Calculated properties

Formula	Space group	System	Functional	Remark	Result	expt.
orthorhombic nickel monosilicide	Pnma, no. 62	-	PBEsol	-	volume 11.8 Å³ per atom	volume = 12.15 Å³/atom (diffraction)
Sr2NiTeO6	I4/m, no. 87	substitutional Ca on the Sr site, 1 of 10 replaced	HSE06	not the ground state	calculated widest gap near the Fermi level 3.709 eV; calculated gap between filled and empty levels 3.709 eV; net spin moment of the cell 10 μB; largest spin moment on one atom 1.730 μB	undoped Sr2NiTeO6 (C2/m): band gap = 3.71 eV (powder, 298 K, diffuse reflectance)
LiGaSe2 (LGSe)	R3m, no. 160	neutral Se vacancy defect (next to 1 Ga and 3 Li), vs. pure elements, 28 atoms/cell	PBE	-	formation energy 1.06 eV	-
Al2NP	P3m1, no. 156	substitutional Se on the P site, 1 of 9 replaced	PBEsol	-	lattice constant a 3.471 Å; lattice constant c 5.802 Å; mean distance from the doped site to its 4 nearest neighbours 2.407 Å; change in volume per atom 1.266 %	-
(11-20)-oriented SrPbF4 surface	R-3m, no. 166	t_film = 6.2 Å	PBE	-	ionization potential 5.64 eV	-
ordered Sn0.5Ge0.5	P3m1, no. 156	substitutional Mn on the Sn site, 1 of 18 replaced	r²SCAN	doubtful	substitution energy 0.82 eV	-
AlFe2Si	Fm-3m	-	PBEsol	-	formation energy -0.53 eV per atom	-
Zn4SSeTe2	P3m1, no. 156	neutral Zn vacancy defect (next to 3 S and 1 Te), vs. pure elements, 32 atoms/cell	PBE	doubtful	formation energy 2.34 eV	-